Calculated properties

GGA-PBEsol gives Sr2CaZn2P4 (C2/m) an atomic volume of 21.2 A^3/atom. BLYP+D4 predicts that ordered BeMgS₀.₅Te₁.₅ (No. 25) (remark: without LO-TO splitting) has a top zone-centre optical mode of 503 cm-1. r²SCAN gives CsCl-type RhZn a ρ of 10.51 g/cm^3, a mean nearest-neighbour (NN) spacing of 2.585 angstrom, an a of 2.985 angstrom and a mean distance between the zinc site and the 8 closest atoms of 2.585 angstrom. Experiment gives it a = 3.009 Å (X-ray diffraction). PET-MAD-S 1.6 (machine-learned potential) predicts that ZrZnAl₂ (No. 123) has an atomic volume of 16.7 A^3/atom. rVV10 predicts that LuAlBr₅Cl (No. 1) has an electron effective mass m* of 0.55 mₑ. r²SCAN gives ordered Sc₀.₅Al₀.₅N (No. 141) ((001) in-plane biaxial strain of -0.75%) an atomic volume of 9.9 A^3/atom. GGA-PBEsol gives ordered Hf₀.₅Ti₀.₅N (No. 59) an atomic volume of 10.4 A^3/atom. HSE gives MgSiO₃ (No. 72) a calculated energy gap of 6.14 eV. In experiments on MgSiO3 (enstatite, Pbca), the band gap is 8.8 eV (300 K, normal-incidence specular reflectance). LDA gives GeBi₂Te₄ (No. 166) (+1.5% [11̄00] uniaxial strain) an energy relative to the unstrained structure of 1.343 meV atom⁻¹ and a uniaxial stress (tension positive) of 0.924 GPa. HSE gives BaPtTe (No. 194) (remark: doubtful: it includes the strain energy of another functional's geometry) a formation energy of -1.36 eV atom⁻¹. GGA-PBEsol predicts that HfSiO4 (I-4m2) has a lowest Γ-point phonon frequency excluding acoustic modes (imaginary reported as negative) of 149.4 cm-1, a directionally averaged lattice thermal conductivity κ_L at 300 K of 5.913 W/(m K), an in-plane (⊥ c) lattice thermal conductivity at 300 K of 6.368 W/(m K), a lattice thermal conductivity κ_L along c at 300 K of 5.003 W/(m K) and a direction-averaged lattice contribution to the thermal conductivity at 300 K with every element isotopically pure of 5.921 W/(m K). When HfSiO4 (I41/amd) is measured, the thermal conductivity is 11 W/(m K) (polycrystal, 295 K) and the thermal conductivity is 13.3 W/(m K) (polycrystal, 97.6% dense, 303 K, laser flash and hot disk). HSE gives SrVAsO₆ (No. 149) an electron effective mass m* of 1.07 mₑ. WC gives Sn₃Pb₃S₂Se₄ (No. 5) a calculated energy gap of 0.00 eV. GGA-PBEsol gives ordered PbHgSe₀.₅Te₁.₅ (No. 166) a bulk modulus of 52 GPa. MS2 gives ordered YOCl₀.₅I₀.₅ (No. 99) (same cell size and shape as La₂O₂ClI) a calculated energy gap of 3.84 eV. HSE predicts that ordered Sr₀.₅Ca₀.₅Au (No. 225) has a formation energy of -0.67 eV atom⁻¹. GGA-PBEsol predicts that ordered Na₀.₅Li₀.₅BeAs (No. 164) has a C13 of 14.07 GPa, a C33 of 44.62 GPa, a C44 of 20.52 GPa, a Poisson's ratio (Voigt–Reuss–Hill average) of 0.197, a speed of sound (longitudinal, polycrystalline) of 5.438 km s⁻¹ and a polycrystalline transverse sound velocity of 3.339 km s⁻¹. GGA-PBEsol predicts that ordered Rb₁.₅K₀.₅Se (No. 115) has an atomic volume of 40.8 A^3/atom. GGA-PBEsol predicts that Cs₂Bi₂O₅ (No. 1) (-2.25% [100] uniaxial strain) has an energy relative to the unstrained structure of 2.228 meV atom⁻¹ and a uniaxial stress (tension positive) of -1.321 GPa. HSE predicts that BaRh2Cd (R-3m) has an atomic volume of 25.4 A^3/atom. rMS-RPBEl predicts that ordered Ga₀.₈Al₀.₂Sb (No. 160) (remark: doubtful: the gap is so narrow that the bands may be inverted) has a reciprocal of the direction-averaged inverse hole effective mass of 0.048 mₑ. GGA-PBEsol gives LuO₂ (No. 12) a ρ of 9.531 g/cm^3, a mean nearest-neighbour (NN) spacing of 1.957 angstrom, an a of 6.761 angstrom, a unit cell dimension b of 3.571 angstrom, a cell length c of 6.003 angstrom and an interaxial angle β in the conventional cell of 95.66 degrees. LDA (VWN) predicts that BaSn₂S₃ (No. 139) has a reciprocal of the direction-averaged inverse hole effective mass of 0.126 mₑ. HSE gives SrCuPb (No. 109) (same cell size and shape as SrCuGe) a calculated energy gap of 0.00 eV. GGA-PBEsol predicts that BeHgZn₂S₄ (No. 160) (-0.75% [11̄00] uniaxial strain) has an atomic volume of 19.2 A^3/atom. GFN1-xTB (tight binding) gives GaAl₂P₃ (No. 119) (1 GPa) an atomic volume of 21.4 A^3/atom. GGA-PBEsol gives TaNi₆Si₄ (No. 187) a C33 of 334.9 GPa, a C44 of 108.2 GPa, a Poisson's ratio (Voigt–Reuss–Hill average) of 0.328, a speed of sound (longitudinal, polycrystalline) of 6.308 km s⁻¹, a polycrystalline transverse sound velocity of 3.192 km s⁻¹ and a Debye characteristic temperature from elastic data of 469.8 K. HSE03 predicts that Ta₄Re (No. 166) (remark: without LO-TO splitting) has a top zone-centre optical mode of 196 cm-1. PET-OMat-S (machine-learned potential) gives Cu₂ZnSiS₄ (No. 7) an atomic volume of 18.4 A^3/atom. As measured, Cu2ZnSiS4 (Pmn21) has a volume of 18.26 Å³/atom (296 K, diffraction). HISS gives RuRh3Al4 (P4/mmm) an atomic volume of 12.9 A^3/atom. WC gives rhombohedral BaTiO₃ (remark: doubtful: it includes the strain energy of another functional's geometry) a formation energy of -3.39 eV atom⁻¹. Measurements on BaTiO3 (P4mm) find a formation enthalpy of -1653 kJ/mol (298 K). PBEsol on HSE06 bands + spin-orbit coupling gives HP3-SiS₂ an electron mobility averaged over all directions at 300 K of 130.8 cm² V⁻¹ s⁻¹, a basal-plane electron mobility at 300 K of 119.2 cm² V⁻¹ s⁻¹, a c-axis electron mobility at 300 K of 154.1 cm² V⁻¹ s⁻¹, a μ_e along the stress axis at 300 K of 119.2 cm² V⁻¹ s⁻¹, a μ_n (⊥ stress, avg., 300 K) of 136.7 cm² V⁻¹ s⁻¹ and a hole mobility at 300 K averaged over x, y and z of 23.15 cm² V⁻¹ s⁻¹.